Computed values

[HSE06] Ag2SSe2Si (space group Cmc21): volume = 23.7 A^3/atom
[HSE06] As2Au3CsKRb (space group R3m), SL with (m, n) = (1, 1): volume = 30.9 A^3/atom
[LDA] ordered ZnSe0.5S0.5 (space group P4/mmm), SL with (m, n) = (1, 1): volume = 16.5 A^3/atom
[PBEsol] BNiPd (space group P4/mbm), SL with (m, n) = (1, 1): volume = 10.1 A^3/atom
[MS-B86bl] cubic Laves phase Cr2Ti: volume = 13.1 A^3/atom; vs experiment: Cr2Ti (P63/mmc): volume 14.05 Å³/atom (diffraction)
[PET-MAD-S 1.6 (machine-learned potential)] Au2CuLa (space group Cmcm): volume = 21.4 A^3/atom
[HSE06] TaWRu4In2 (space group R-3m), 1 + 1 superlattice: volume = 15.5 A^3/atom
[r2SCAN] AuSn2 (space group Fm-3m): volume = 25.3 A^3/atom; vs experiment: AuSn2 (Pbca): volume 23.88 Å³/atom (diffraction)
[vdW-DF3-opt2] Pd2AgSn (space group Fm-3m): volume = 16.6 A^3/atom
[PET-OMat-S (machine-learned potential)] ordered TiFeIrAl0.5Ga0.5 (space group P-4m2), SL with (m, n) = (2, 2): volume = 13.4 A^3/atom
[r2SCAN] Mg2Cd4S4TeSe (space group Cm): volume = 26.6 A^3/atom
[HSE06] Au2Ta3W3 (space group R-3), SL with (m, n) = (2, 2): volume = 16.8 A^3/atom
[SevenNet-0 (machine-learned potential)] AlGaTe2 (space group P4/nmm), 2 + 2 superlattice (remark: doubtful: it relaxed to a cell whose proportions differ from the given one's by over 8%): volume = 27.5 A^3/atom
[EAM (force field)] ordered Zr0.5Ti0.5Ni2 (space group Cmmm) (remark: doubtful: it relaxed to a cell whose proportions differ from the given one's by over 8%): volume = 13.3 A^3/atom
[SevenNet-l3i5 (machine-learned potential)] AgAu (space group Pmma), SL with (m, n) = (3, 3): volume = 18.1 A^3/atom
[LDA] AgCuN4P2 (space group I-4), SL with (m, n) = (1, 1): volume = 10.0 A^3/atom